According to HSE12s, the (010) MoVAs4 surface (Cm, monoclinic) (4.9 Å thick film) has a density of states within about 0.2 eV of the Fermi level of 0.433 states/eV per atom.
According to r2SCAN+rVV10, IrZr3 (C2, monoclinic) has a density of states within about 0.4 eV of the Fermi level of 1.086 states/eV per atom.
According to DFT (r2SCAN), the point defect Va_Si^{0} (site 3 of 6) in ordered Sn0.125Ge0.125Si0.75 (Pmm2, orthorhombic) (calculated in a cell of 32 atoms) has a net spin moment of the cell of 0.036 μB and a largest spin moment on one atom of 0.006 μB.
At the optB88-vdW level, ZnRh3La2P4 (P-4m2, tetragonal) shows a density of states within about 0.4 eV of the Fermi level of 0.386 states/eV per atom.
According to DFT (LDA), the (10-10) Ga2PtMg6 surface (P-62m, hexagonal) (20.1 Å thick film) has a work function of 4.04 eV.
According to DD-RSH-CAM, the point defect Ge_Si in In2ZnSiO6 (R-3, rhombohedral) (substituted fraction x = 1/4) has a calculated widest gap near the Fermi level of 4.357 eV and a calculated gap between filled and empty levels of 4.357 eV.
According to r2SCAN-L, the point defect Ta_W (next to 6 Mo and 2 W) in MoW2 (C2/m, monoclinic) (substituted fraction x = 1/16) has a density of states within about 0.4 eV of the Fermi level of 0.473 states/eV per atom.
According to TASK, SbNS (P21/c, monoclinic) (remark: doubtful) has an electron effective mass of 0.72 electron masses.
According to DFT (r2SCAN), the (110) surface of Sc5Sb4S (I4/mmm) (8.6 Å film) has a calculated band gap of 0.00 eV.
At the hybrid DFT (HSE06) level, Al5Pd4Mn (P4/mmm, tetragonal) shows a magnetic moment of 0.35 μB per atom.
At the DD-RSH-CAM level, LiMnCl3 (R-3) shows a calculated band gap of 7.63 eV.
According to DFT (r2SCAN), the (100) Ga2PdHf surface (Pnma, orthorhombic) (13.0 Å thick film) has a mean distance to the nearest neighbour of 2.586 Å, a distance between the film's outermost nuclei of 12.19 Å and a shortest distance between two atoms of 2.423 Å.
According to DFT (r2SCAN), Pb substituting for Ti in Ti2GaN (P63/mmc) (6.25% Pb) has a density of states within about 0.4 eV of the Fermi level of 0.432 states/eV per atom.
According to HISS+SOC, a neutral H interstitial in AlB2-type BaGa2 (P6/mmm) (24-atom cell) has a density of states within about 0.4 eV of the Fermi level of 0.386 states/eV per atom.
According to HISS, Cd2P3I (C2/c) has a calculated widest gap near the Fermi level of 2.180 eV and a calculated gap between filled and empty levels of 2.180 eV. As measured, Cd2P3I (C2/c) has a band gap of 1.74 eV (powder).
According to TM, Zr2MgN3 (Pnma, orthorhombic) has a density of states within about 0.4 eV of the Fermi level of 0.170 states/eV per atom.
At the hybrid DFT (HSE06) level, Mn3RhSe8 (P-3m1, trigonal) shows a calculated band gap of 0.00 eV.
At the DFT (LDA) level, the point defect Ga_i^{0} in ordered GaTe0.25Se0.75 (P21/m, monoclinic) (calculated in a cell of 32 atoms) shows a calculated widest gap near the Fermi level of 0.557 eV and a calculated gap between filled and empty levels of 0.000 eV.
At the hybrid DFT (HSE06) level, the point defect Y_Eu in MgEu2Si2O7 (P-421m, tetragonal) (substituted fraction x = 1/8) shows a substitution energy of 1.65 eV.
According to hybrid DFT (HSE06), the point defect Va_O^{0} (2-fold site) in Cr2ZnBaO8 (R-3, rhombohedral) (calculated in a cell of 36 atoms) has a largest shift of a host atom of 2.547 Å.
According to PET-OMat-S (machine-learned potential), Mn5B2Ga (I4/mcm, tetragonal) has a formation energy of -0.29 eV per atom.
At the DFT (r2SCAN) level, Al3SrSi (I4mm, tetragonal) shows a density of states within about 0.4 eV of the Fermi level of 0.346 states/eV per atom.
According to DFT (LDA), the (11-20) surface of In3Cu2Co2Sb3 (P3m1) (4.1 Å film) (remark: doubtful: it includes the strain energy of another functional's geometry) has a surface energy of 0.89 J/m².
According to SCAN, the (10-10) beta-calcium nitride surface (7.1 Å thick film) has an ionization energy of 2.08 eV.